Computed values

crystal; symmetry; theory; mean atomic volume [A^3/atom]; lab value
BaAu2SnSe4; Ama2; r2SCAN+rVV10; 28.4; -
C12H18Cl4N2OZn; P-1; r2SCAN+rVV10; 10.8; -
SnS; Cmcm; r2SCAN+rVV10; 30.0; SnS (Pnma): volume = 24.31 Å³/atom (diffraction)
MgRuZn4; Immm; r2SCAN; 14.2; -